Q: What does HSE06 give for calcium strontium orthosilicate (space group Cmcm, no. 63)?
A: The computed band gap is 5.96 eV.

Task: estimate the PBEsol result for Au8InSn2 (space group C2/m, no. 12) (-2.25% biaxial (001) strain at constant perpendicular cell length).
Answer: mean distance to the nearest neighbour 2.853 Å, shortest distance from Au to its first shell of neighbours 2.842 Å and longest distance from Au to its first shell of neighbours 3.083 Å

Q: What does vdW-DF-C09 give for RhSn2 (space group Fm-3m, no. 225)?
A: The elastic constant C44 is 28.43 GPa, the Poisson's ratio (Hill average) is 0.367, the longitudinal speed of sound in a polycrystal is 4.158 km/s, the transverse speed of sound in a polycrystal is 1.903 km/s and the elastic Debye temperature is 229.2 K.

Q: What does LDA give for 4Hb-tantalum(IV) sulfide (+3% [1-100] uniaxial strain)?
A: The volume is 18.1 Å³ per atom.
In the lab, unstrained TaS2 (Fmm2) shows a volume of 35.06 Å³/atom (diffraction).

Q: What does HSE12s give for Y3CoTe (space group P21/m) (+4.5% shear strain between [010] and [100])?
A: The computed band gap is 0.00 eV.

Task: estimate the AM05 result for PbZn4Se2Te3 (space group I-4m2, no. 119) (remark: doubtful: it includes the strain energy of another functional's geometry).
Answer: energy of formation -0.31 eV per atom

Task: estimate the MVS result for CoPd2CuSn4 (space group P3m1, no. 156).
Answer: density of states within about 0.2 eV of the Fermi level 0.542 states/eV per atom

Q: What does PBEsol give for Fe4Ir2GaSn (space group P-4m2, no. 115) (remark: without LO-TO splitting)?
A: The top optical phonon is 257 cm⁻¹.

Task: estimate the r2SCAN+D3(BJ) result for C22H14N2 (space group P21/c) (at 1.5 GPa) (remark: doubtful: two programs disagree under rVV10).
Answer: lattice constant b 5.066 Å

Q: What does PBEsol give for LiN3 (space group R-3m) (+1.12% shear strain between [0001] and [1-100]) (remark: without LO-TO splitting)?
A: The top optical phonon is 2277 cm⁻¹.
Measurements on unstrained LiN3 (C2/m) find a highest zone-centre phonon of 2092 cm⁻¹ (infrared-active asymmetric azide stretch).

Q: What does HSE06@PBE give for Ba2CdS3 (space group Pnma, no. 62) (strained +3.6% in shear between [100] and [001])?
A: The computed smallest direct gap is 3.034 eV.

Task: estimate the RPA@PBEsol result for Hf2OsIn (space group P4/mmm, no. 123) (remark: doubtful: it includes the strain energy of another functional's geometry).
Answer: energy of formation -0.35 eV per atom

Task: estimate the MACE-MPA-0 (machine-learned potential) result for Hf2Ta5 (space group I4/mmm, no. 139).
Answer: energy of formation 0.05 eV per atom

Q: What does r2SCAN give for BaOsFeO6 (space group P312, no. 149)?
A: The volume is 14.3 Å³ per atom.

Q: What does PET-MAD-S 1.6 (machine-learned potential) give for Sr2PtPdPb4 (space group Amm2)?
A: The energy of formation is -0.61 eV per atom.

Task: estimate the r2SCAN result for In4GaAs3Sb2 (space group Imm2, no. 44) (ε_biax = +0.75% in the (010) plane).
Answer: density of states within about 0.2 eV of the Fermi level 0.523 states/eV per atom, energy relative to the unstrained cell 1.196 meV/atom and mean in-plane stress, positive in tension 1.052 GPa